DFT results

Li2TaNbO6 [Amm2, orthorhombic]; GGA-PBE; volume 14.4 Å³/atom
Hg2AsCl [P3m1, trigonal]; GGA-PBE; volume 32.4 Å³/atom
Al4PAsSb2 [I-4, tetragonal]; DFT-LDA; volume 24.7 Å³/atom
PbAl2B2O7 [R32, rhombohedral]; SevenNet-l3i5 (machine-learned potential); volume 14.5 Å³/atom
W3HfS8 [P-6m2, hexagonal]; PBE+D3(BJ); volume 18.3 Å³/atom
V3TaNb2C6 [P-6, hexagonal]; DFT-LDA; volume 10.9 Å³/atom
Fe2Pt3Ni3 [P-4m2, tetragonal]; EAM (force field); volume 12.2 Å³/atom
Sr2HfNbO6 [I4/m, tetragonal]; SevenNet-0 (machine-learned potential); volume 13.7 Å³/atom
TiTaCN [R3m, rhombohedral]; PET-OMAD-S (machine-learned potential); volume 10.2 Å³/atom
tantala (Ta2O5) [Pmmn, orthorhombic], uniaxially strained by -1% along [001]; GGA-PBE; volume 14.1 Å³/atom [experiment: unstrained Ta2O5 (Pmmm): volume 12.73 Å³/atom (diffraction)]
CaCo2SnO6 [R32, rhombohedral], at 3 gigapascals; DFT-LDA; volume 9.5 Å³/atom
Sc2In [P63/mmc, hexagonal], (10-10) biaxial strain, ε = -3.6%; PET-OMAD-S (machine-learned potential); volume 21.3 Å³/atom